How well do first-principles methods describe C14H18Br2N2Pd (P-1)?

Volume. Calculations give 9.95 Å³/atom with r2SCAN+rVV10, 10.07 Å³/atom with rVV10 and 10.05 Å³/atom with r2SCAN+D3(BJ). Experiment gives 10.39 Å³/atom (100 K, diffraction).